ZrSSe, sheet; WC; harmonic mean of the directional hole effective masses: 0.192 m₀
tetragonal zircon BVO, at 6 GPa; GGA-PBEsol; V/N: 13.6 Å^3/atom [measured: BiVO4 (I41/amd) at ambient pressure: volume = 14.63 Å³/atom (diffraction)]
ordered LuGa0.5Al0.5O3 (C2/m, no. 12); GGA-PBEsol; formation energy per atom: -3.08 eV/atom
KSrCO3F (P-6m2, no. 187), +3% biaxial strain in the (11-20) plane; GGA-PBE (remark: without LO-TO splitting); highest phonon wavenumber at q = 0 (without LO–TO splitting): 1404 cm-1
RhAl3 (Pm-3m); revTPSS; average DOS within approximately ±0.2 eV of the Fermi level: 0.308 states/eV per atom; average Fermi velocity: 6.127 10⁵ m/s
ScGe2SbTe5 (P3m1, no. 156); GGA-PBE (remark: doubtful); electron band mass: 0.23 m₀
Mg3Na2P2S (P4/mmm), -2.4% biaxial strain in the (001) plane; GGA-PBEsol; V/N: 18.0 Å^3/atom
tetragonal La4310, +0.8% biaxial strain in the (001) plane; GGA-PBEsol (remark: doubtful); spin polarization P close to the Fermi level: -13.67 %; largest local spin magnetic moment μ_spin: 0.245 μB
AlTiCN (R3m, no. 160); GGA-PBE; average DOS within approximately ±0.2 eV of the Fermi level: 0.066 states/eV per atom
Hf2TiNbN4 (Pmmm, no. 47), -2% biaxial strain in the (100) plane; GGA-PBEsol; average DOS within approximately ±0.2 eV of the Fermi level: 0.367 states/eV per atom; strain-induced change in total energy: 15.71 meV atom⁻¹; ⟨σ_∥⟩ (tension positive): -11.96 GPa
tetragonal PTO; r²SCAN; computed VBM–CBM gap: 2.01 eV
SnBiSbTe4, atomically thin sheet, -1.5% biaxial strain in its plane; PBE0@PBE; computed smallest valence-to-conduction band gap at the same k-point: 1.597 eV
ScGa2Al3N6 (C2/m, no. 12); PBE0; computed VBM–CBM gap: 5.05 eV
erniggliite (Tl2As2SnS6), +2.4% biaxial strain in the (0001) plane, other dimensions held; GLLB-SC; computed VBM–CBM gap: 1.57 eV [measured: unstrained Tl2As2SnS6 (P-3): band gap = 1.68 eV (powder, diffuse reflectance)]
Rb2Sn2O3 (R-3m, no. 166), +1% biaxial strain in the (0001) plane; GGA-PBE; out-of-plane strain ε_⊥ for the (0001) orientation: -0.224 %
TiCo2Al2 (I4mm, no. 107), -2% uniaxial strain along [100]; GGA-PBEsol; average DOS within approximately ±0.2 eV of the Fermi level: 0.708 states/eV per atom; strain-induced change in total energy: 3.337 meV atom⁻¹; σ (uniaxial, tension positive): -4.180 GPa
thallium bismuth selenide (R-3m, no. 166), +2.4% biaxial strain in the (0001) plane; GGA-PBEsol; a: 4.342 Å; cell length c: 21.56 Å; crystallographic density D_x: 8.085 g/cm³; mean nearest-neighbour distance: 3.031 Å; shortest Tl–neighbor distance in the first coordination shell: 3.204 Å; longest Tl bond length in the first coordination shell: 3.204 Å [measured: unstrained TlBiSe2 (R-3m): a = 4.25 Å (X-ray diffraction)]
SnGeS2TeSe, sheet, +1% uniaxial strain in its plane, at right angles to a shortest lattice vector; GGA-PBE; vacuum work function: 5.23 eV
CuAu-type In0.5Ga0.5P; GGA-PBEsol (remark: doubtful); isotropic Poisson ratio (VRH): 0.270
Ge2Si (I-4m2, no. 119), +1% biaxial strain in the (110) plane; rev-vdW-DF2; softest optical mode frequency at q = 0 (negative if unstable): 78.72 cm-1
NaZn2 (P6/mmm, no. 191), at 4 GPa; GGA-PBEsol; V/N: 16.5 Å^3/atom
La2CoTiO6 (P4/mmm); GGA-PBEsol; crystallographic density D_x: 7.022 g/cm³; mean nearest-neighbour distance: 2.050 Å; a: 3.873 Å; cell length c: 7.578 Å; mean distance between the cobalt site and the 6 closest atoms: 1.917 Å
chalcopyrite lithium indium telluride; r²SCAN; computed smallest valence-to-conduction band gap at the same k-point: 1.919 eV [measured: band gap = 1.46 eV (chalcopyrite)]
ordered Ge0.5Sn0.5O2 (P21, no. 4); r²SCAN (remark: doubtful: it includes the strain energy of another functional's geometry); formation energy per atom: -1.61 eV/atom